Crystal & Symmetry & Case & Method & V/N [Å³/atom] & experimental value \\
\hline
ScGaBr₆ & Fm3̄m & - & r2SCAN & 34.7 & - \\
CaMgHg₂Zn₃S₇ & Cm & 0.5 GPa & r2SCAN & 23.0 & - \\
Ru₆Cd₅P & Immm & - & r2SCAN & 16.0 & - \\
NbN & I4₁md & - & rev-vdW-DF2 & 11.0 & NbN (Fm-3m): volume 10.57 Å³/atom (diffraction) \\
Ba₂Au₃In₄Ga & P4̄m2 & -0.5% biaxial strain parallel to (100) & r2SCAN & 26.2 & - \\
Sc₅Co₄Pd & P4/mmm & -3% biaxial strain parallel to (001) & N12 & 14.6 & - \\
BaPbCu₂Se₂F₂ & P4mm & - & PBEsol & 18.7 & - \\
ordered GaTe₀.₅Se₀.₅ & P3̄m1 & P3̄m1 ordering, 17% unlike pairs & rev-vdW-DF2 & 27.8 & - \\
SrAl₂O₄ & P2₁/m & - & SevenNet-l3i5+D3(BJ) (machine-learned potential) & 11.2 & SrAl2O4 (P21): volume 13.71 Å³/atom (diffraction) \\
ordered MgS₀.₂₅Se₀.₅Te₀.₂₅ & Pmm2 & 2 GPa & SevenNet-l3i5 (machine-learned potential) & 26.3 & - \\
Bi₃SbS₂Te₄ & R3m & -3.6% biaxial strain parallel to (0001) & HSE06+D3 & 29.8 & - \\
SnTe & P6₃/mmc & - & r2SCAN & 32.9 & SnTe (Fm-3m): volume 31.11 Å³/atom (diffraction) \\
Ga8As7Sb & R3 & - & r2SCAN & 21.7 & - \\
Sn₅CdTe₆ & C2/m & +3% uniaxial strain parallel to [010] & PET-OMat-S (machine-learned potential) & 32.5 & - \\
InGa7Te2Se6 & P3m1 & +0.8% biaxial strain in the (0001) plane & r²SCAN+D3(BJ) & 26.8 & - \\
Sc₂NbSb & Ama2 & - & PBEsol & 20.1 & - \\
RhNi₄Al₅ & P3m1 & 2 GPa & r2SCAN & 12.7 & - \\
In₃P₂As & I4̄m2 & - & PET-OMAD-S (machine-learned potential) & 26.3 & - \\
ordered Sn₀.₅Ge₀.₅Se₀.₅Te₀.₅ & R3m & -1% biaxial strain parallel to (101̄0) & PBEsol & 26.0 & - \\
Sr₃Tl & P4/mmm & - & TM & 43.2 & - \\
CaSe & P6₃/mmc & - & B1WC & 25.7 & - \\
delta-GaSe & P6₃mc & -2.4% uniaxial strain parallel to [11̄00] & PET-OMAD-S+D3(BJ) (machine-learned potential) & 22.6 & unstrained GaSe (P63mc): volume 24.41 Å³/atom (diffraction) \\
Hf₂MoPb & P4/mmm & - & PBEsol & 19.9 & - \\
3R-TaSe₂ & R3m & - & r²SCAN+D3(BJ) & 22.1 & TaSe2 (P63/mmc): volume 21.75 Å³/atom (diffraction) \\